We ran PET-OMat-S (machine-learned potential) on Mg3S2 in R32 and found that its heat of formation is -0.66 eV/atom.
When AlAg in R-3m is calculated with r2SCAN, the phonon-limited basal-plane resistivity at 300 K is 6.455 μΩ cm, the phonon contribution to the c-axis resistivity at 300 K is 7.925 μΩ cm, the dimensionless electron–phonon coupling λel-ph is 0.388 and the electronic MFP λe (T = 300 K) is 14.35 nm.
We ran PBEsol on HSE06 bands with spin–orbit coupling on MgGeN2 in R-3m and found that its μh,ab (300 K) is 98.42 cm²/Vs, its hole drift mobility μp (∥ c, T = 300 K) is 18.49 cm²/Vs, its mean mobility of holes parallel to the strained plane at 300 K is 98.42 cm²/Vs and its p-type carrier mobility at 300 K, perpendicular to the plane of applied strain is 18.49 cm²/Vs.
When rock salt HfC in Fm-3m is calculated with LDA, the cell volume per atom is 12.0 Å³/atom.
We ran PBEsol on Nb2Si2CN in P4mm and found that its incompressibility is 240 GPa.
We ran HSE06 on ordered Zn0.75Hg0.25Se in P-43m and found that its calculated VBM–CBM gap is 1.72 eV.
When ScAl2N3 in I-4m2 (-0.5% [110] uniaxial strain) is calculated with PBEsol, the cell volume per atom is 11.7 Å³/atom.
We ran PET-OMAD-S (machine-learned potential) on ordered Ga0.5Al0.5Sb in R-3m and found that its cell volume per atom is 23.2 Å³/atom.
Measurements on NaZnSb (P4/nmm) find a = 4.442 Å. When NaZnSb in P4/nmm is calculated with PBEsol, the unit cell dimension a is 4.394 Å, the unit-cell edge length c is 7.401 Å, the ρ_calc is 4.883 g/cm^3, the mean NN distance is 2.903 Å, the minimum distance from Sb to its nearest neighbors is 2.745 Å and the largest Sb–ligand distance in the first coordination shell is 2.745 Å.
As measured, Hg (solid, R-3m) has a band gap of 0 eV (a metal, no gap). When Hg in P6/mmm is calculated with AM05, the calculated VBM–CBM gap is 0.00 eV.
In the lab, In0.5Al0.5P (zincblende random alloy, F-43m) shows a smallest direct gap of 2.6 eV (film, low-temperature optical absorption). We ran HSE06@PBE on ordered In0.5Al0.5P in P-4m2 (-2.4% [100] uniaxial strain) and found that its calculated VBM–CBM gap is 2.05 eV.
We ran PBEsol on InGaAlP3 in P3m1 and found that its heat of formation is -0.37 eV/atom.
As measured, TiAl3 (I4/mmm) has a resistivity of 20 μΩ cm (film, approximate value). We ran PBEsol on D022 TiAl3 and found that its bulk resistivity at room temperature is 9.9 μΩ cm.
We ran PBEsol on Au2Pb in Fd-3m and found that its incompressibility is 106 GPa.
We ran PBEsol on TaVN in P3m1 (lattice fixed to that of TaVC) and found that its bulk resistivity at room temperature is 16.0 μΩ cm.
When YLuCo6B4 in P6/mmm is calculated with WC (remark: doubtful: it includes the strain energy of another functional's geometry), the mixing energy relative to YCo3B2 and LuCo3B2 in the P6/mmm structure is 0.998 meV per atom.
In experiments on ZnSO4 (Pnma), the volume is 11.55 Å³/atom (diffraction). When ZnSO4 in I-4 is calculated with PBEsol, the cell volume per atom is 15.2 Å³/atom.
When ZrSiC2 in P3m1 is calculated with PBEsol, the heat of formation is 0.00 eV/atom.
We ran PET-OMat-S (machine-learned potential) on Zr2CB in P-3m1 and found that its stiffness matrix element C44 is 157.6 GPa, its Poisson's ratio (Voigt–Reuss–Hill average) is 0.246, its longitudinal sound speed in the polycrystalline material is 7.395 km/s, its aggregate shear-wave velocity VS is 4.289 km/s and its ΘD (elastic) is 590.5 K.
Measurements on YS (Fm-3m) find a shear modulus of 48.88 GPa (NaCl type, polycrystal), a Young's modulus of 125.5 GPa (single crystal, isotropic average of ultrasonic single-crystal elastic constants), a C11 of 250 GPa and a C12 of 20 GPa. We ran LDA on rock salt YS in Fm-3m and found that its DOS within ~0.2 eV of EF is 0.426 states/eV per atom, its avg. Fermi velocity vF is 9.230 10⁵ m/s, its G_VRH is 52.84 GPa, its Young's modulus (Voigt–Reuss–Hill average) is 136.9 GPa, its stiffness matrix element C11 is 281.3 GPa and its stiffness matrix element C12 is 26.34 GPa.
We ran MACE-MPA-0 (machine-learned potential) on NiAs-type ScTe (-2.4% [0001] uniaxial strain) (remark: without LO-TO splitting) and found that its highest Γ-point phonon frequency is 185 cm-1.
We ran PBE0 on MgBe2N2 in P-3m1 (+1% [0001] uniaxial strain) and found that its calculated direct band gap is 6.980 eV.
We ran HSE06@PBE on PdZnF6 in R-3 (lattice fixed to that of PdCdF6) and found that its calculated direct band gap is 3.519 eV.
In the lab, Na3Sb (P63/mmc) shows a volume of 29.48 Å³/atom (diffraction). We ran BLYP+D3(BJ) on Na3As-type Na3Sb and found that its cell volume per atom is 26.1 Å³/atom.